Calculated properties

PET-MAD-S 1.6 (machine-learned potential) predicts that tetragonal AlGaHf (P4/nmm) has a B_0 of 115 GPa.
PBEsol gives the Sb_{Zn} defect in monoclinic Ba2Bi2Zn (C2/c) (1 in 6) a cell spin magnetic moment of 0.958 μB and a largest local spin magnetic moment μ_spin of 0.121 μB.
PBEsol predicts that orthorhombic As4Ga5N (Imm2) has a B_0 of 79 GPa.
r2SCAN+SOC gives the Ga_{Ge} defect (next to 2 Ge and 6 Sc) in orthorhombic Ge2Sc (Cmcm) (1 in 36) (remark: doubtful: it includes the strain energy of another functional's geometry) a substitution energy E_sub of 0.3 eV.
WC predicts that Co2AlSi2 (P-3m1) has an electronic DOS in a window of about ±0.4 eV centered on the Fermi energy of 0.331 states/eV per atom.
HISS predicts that rhombohedral Au6BaSi8 (R-3) has an electronic DOS in a window of about ±0.4 eV centered on the Fermi energy of 0.272 states/eV per atom.
HSE06 predicts that a neutral H vacancy (5-fold site) in CsKPdH2 (I4mm) (25-atom cell) has a computed largest spacing between adjacent energy levels near the Fermi level of 0.894 eV, a computed HOMO-LUMO gap of 0.894 eV, a cell spin magnetic moment of 1 μB and a largest local spin magnetic moment μ_spin of 0.173 μB.
HSE06 predicts that a (001)-oriented surface of triclinic As2CdGeRb (P-1) (12.2 Å film) has a γ_surf of 0.5 J m-2.
PBEsol gives a 2D sheet of Cl6CrTi a mean 2D Young's modulus of 22.83 N/m and a largest local spin magnetic moment μ_spin of 2.844 μB.
HSE06 predicts that the (010) surface of Sc2Se3 (P21/m) (3.8 Å film) has a computed lowest direct band-gap energy E_dir of 2.793 eV. As measured, bulk Sc2Se3 (Fddd) has a band gap of 2.13 eV.
AK13 gives a neutral F vacancy (next to 1 Cs and 5 Rb) in CsRb4F5 (C2/m) (30-atom cell) a cell spin magnetic moment of 0.999 μB and a largest local spin magnetic moment μ_spin of 0.012 μB.
HSE06 predicts that the Sn_{Si} defect (site 2 of 4) in triclinic P4RuSi4 (P1) (1 in 16) has a computed largest spacing between adjacent energy levels near the Fermi level of 2.190 eV and a computed HOMO-LUMO gap of 2.190 eV. In experiments on undoped P4RuSi4 (P1), the band gap is 1.9 eV (powder, diffuse reflectance).
SCAN gives cubic GaNi3 (Pm-3m) an electronic DOS in a window of about ±0.4 eV centered on the Fermi energy of 0.619 states/eV per atom, a spin polarization near the Fermi level of -49.43 % and a largest local spin magnetic moment μ_spin of 0.362 μB.
PBEsol gives K4BiSb3S4Se4 (Cm) a density ρ of 4.479 g/cm³, an average nearest-neighbour interatomic distance of 2.882 angstrom, a lattice parameter a of 14.20 angstrom, a unit cell dimension b of 8.198 angstrom, a length of lattice vector c of 8.857 angstrom and a β angle of the conventional unit cell of 122.3 degrees.
HSE12 gives MgFe2 (P63/mmc) an electronic DOS in a window of about ±0.4 eV centered on the Fermi energy of 0.438 states/eV per atom, a spin polarization near the Fermi level of -36.76 % and a largest local spin magnetic moment μ_spin of 3.091 μB.
r2SCAN predicts that a (10-10)-oriented surface of rhombohedral Au4LaMgZn2 (R-3m) (3.9 Å film) has an electron work function of 4.0 eV.
r2SCAN+rVV10 gives the Fe_{Sn} defect in romarchite (OSn) (1 in 16) an electronic DOS in a window of about ±0.4 eV centered on the Fermi energy of 0.028 states/eV per atom, a spin polarization near the Fermi level of -12.06 %, a cell spin magnetic moment of 4 μB and a largest local spin magnetic moment μ_spin of 3.499 μB.
vdW-DF-cx predicts that orthorhombic Au4Pd3Y (Immm) has an electronic DOS in a window of about ±0.2 eV centered on the Fermi energy of 0.374 states/eV per atom.
EV93 predicts that orthorhombic AuCsPRb (Ama2) has an electron effective mass m* of 0.49 m0.
SG4 predicts that trigonal CdHgSSe (P3m1) has a Hill-averaged shear modulus G_H of 14.32 GPa, an E_Hill of 39.52 GPa, an elastic constant C11 of 74.96 GPa, an elastic constant C12 of 47.82 GPa and an elastic constant C13 of 40.41 GPa.
HSE06 predicts that a (001) slab of BaIn2Rh (about 8 Å thick, with Ga for the outermost In) has a computed bandgap energy of 0.0 eV.
MACE-MPA-0 (machine-learned potential) predicts that tetragonal CoRuSc4 (I422) has a B_0 of 78 GPa.
r2SCAN gives rhombohedral O7Pb4S (R3) (remark: doubtful: the average over energy may be far from the value at the Fermi level itself, and can even change the other way) an electronic DOS in a window of about ±0.4 eV centered on the Fermi energy of 0.438 states/eV per atom.
PBEsol gives a (100)-oriented surface of orthorhombic FeZr3 (Cmcm) (8.1 Å film) an electron work function of 3.5 eV.